First-principles data

- rock-salt RbF [Fm-3m]: RPBE c$_{33}$ 34.6 GPa, c$_{44}$ 10.4 GPa, c$_{66}$ 10.4 GPa [experiment: C44 9.25 GPa (rocksalt)]
- cubic SrGeO$_3$ [Pm$\bar{3}$m]: revTPSS bulk modulus B$_0$ 180 GPa [experiment: bulk modulus 194 GPa (powder X-ray diffraction in a diamond anvil cell)]
- cubic Ni$_3$S$_4$ [Fd$\bar{3}$m]: DFT (PBEsol) average volume per atom 14 A^3/atom [experiment: volume 16.05 Å³/atom (diffraction)]
- Heusler Ni2MnSn [Fm-3m]: DFT (r2SCAN) cohesive energy E$_{coh}$ 4.16 eV per atom
- cubic V [Im$\bar{3}$m]: LAK bulk modulus B$_0$ 134 GPa [experiment: bulk modulus 155 GPa (bcc, single crystal, 300 K, adiabatic)]
- BaGd2ZnO5 [Pnma]: BLYP spin contribution to the Gd magnetic moment 6.81 μ_B
- Fe2BP3O12 [P63/m]: optB86b-vdW a-axis length 8.019 Å, unit cell dimension c 7.457 Å [experiment: a = 8.031, c = 7.409 Å (293 K, diffraction)]
- B2 TmCd: HSE06+D3 shear modulus of a randomly oriented polycrystal 38.1 GPa, isotropic modulus of elasticity E 97.0 GPa, effective isotropic Poisson ratio 0.275, c$_{11}$ 95.5 GPa, c$_{12}$ 59.8 GPa, c$_{13}$ 59.8 GPa
- monoclinic Ag$_2$MoI$_4$O$_{14}$ [C2/c]: PBE0 average volume per atom 15 A^3/atom [experiment: volume 14.80 Å³/atom (293 K, diffraction)]
- Ba6BiB3S12 [P21/c]: MS2 average volume per atom 26 A^3/atom [experiment: volume 25.68 Å³/atom (293 K, diffraction)]
- δ3-MoN: vdW-DF2 spin contribution to the Mo magnetic moment 0.00 μ_B
- Ti3GeC2 [P63/mmc]: DFT (r2SCAN) average volume per atom 12 A^3/atom
- cuprostibite (Cu$_2$Sb): vdW-DF3-opt2 a-axis length 4.003 Å, unit cell dimension c 6.126 Å [experiment: a = 4, c = 6.103 Å (C38 type, tetragonal, X-ray diffraction)]
- orthorhombic InI [Cmcm]: LAK a-axis length 4.978 Å, unit-cell edge length b 13.592 Å, unit cell dimension c 5.164 Å [experiment: a = 4.763, b = 12.781, c = 4.909 Å (diffraction, on the paper's own axes)]
- AgAuTe4 [P2/c]: B3LYP a-axis length 9.222 Å, unit-cell edge length b 5.047 Å, unit cell dimension c 10.322 Å, lattice angle β 123.68 deg [experiment: b = 4.478 Å (X-ray structure refinement, on the paper's own axes)]
- cubic Ca$_3$Cr$_2$Si$_3$O$_{12}$ [Ia$\bar{3}$d]: revPBE c$_{33}$ 258 GPa, c$_{44}$ 74.3 GPa, c$_{66}$ 74.3 GPa [experiment: C44 84 GPa (uvarovite, garnet, single crystal, 298 K)]
- hexagonal InGaO$_3$ [P6$_3$/mmc]: BLYP average volume per atom 12 A^3/atom [experiment: volume 11.42 Å³/atom (diffraction)]
- half-Heusler ErPdSb: r2SCAN+D3 E$_{form}$ -1.3 eV per atom
- GdAlO$_3$ perovskite [Pnma]: DFT (PBE) shear modulus of a randomly oriented polycrystal 108 GPa, isotropic modulus of elasticity E 270 GPa, effective isotropic Poisson ratio 0.254, c$_{11}$ 273 GPa, c$_{12}$ 118 GPa, c$_{13}$ 111 GPa [experiment: shear modulus 120 GPa (perovskite, isotropic aggregate)]
- hcp Tm: optB86b-vdW average volume per atom 29 A^3/atom [experiment: volume 30.27 Å³/atom (diffraction)]
- CaFe4Sb12 [Im-3]: DFT (LDA) E$_{form}$ -0.2 eV per atom
- tetragonal Zr$_2$Ag [I4/mmm]: DFT (r2SCAN) average volume per atom 21 A^3/atom [experiment: volume 21.08 Å³/atom (diffraction)]
- orthorhombic NaB$_{15}$ [Imma]: BEEF-vdW theoretical E$_g$ 0.0 eV
- B19 TiPd [Pmma]: MS2 a-axis length 4.569 Å, unit-cell edge length b 2.763 Å, unit cell dimension c 4.844 Å [experiment: a = 4.55 Å (powder, X-ray diffraction, on the paper's own axes)]
- NaAsSe2 [Pbca]: r2SCAN+D4 a-axis length 5.825 Å, unit-cell edge length b 24.172 Å, unit cell dimension c 11.862 Å [experiment: a = 5.83, b = 24.27, c = 11.82 Å (diffraction, on the paper's own axes)]
- hexagonal Sc$_5$Ga$_3$ [P6$_3$/mcm]: revPBE E$_{form}$ -0.5 eV per atom [experiment: formation enthalpy -475.2 kJ/mol (powder, 298 K, direct synthesis calorimetry)]
- orthorhombic Th$_2$Se$_5$ [Pbcn]: r2SCAN0 average volume per atom 25 A^3/atom [experiment: volume 24.07 Å³/atom (diffraction)]
- BeTe [F-43m]: DFT (r2SCAN) theoretical E$_g$ 2.4 eV [experiment: band gap 2.8 eV (indirect)]
- monoclinic BaCuB$_2$O$_5$ [C2]: PBE+D3 a-axis length 6.469 Å, unit-cell edge length b 9.193 Å, unit cell dimension c 4.029 Å, lattice angle β 96.64 deg [experiment: a = 6.485, b = 9.165, c = 3.971 Å (on the paper's own axes)]
- BaV6O11 [P63/mmc]: MS2 E$_{form}$ -2.7 eV per atom
- B3 AlP: HSEsol average volume per atom 20 A^3/atom
- ilmenite-type NiTiO$_3$, on the r2SCAN+U structure: r2SCAN+U with independent particles and HSE06's gap, at long wavelengths real part of the refractive index 2.24, n$_{max}$ − n$_{min}$ 0.124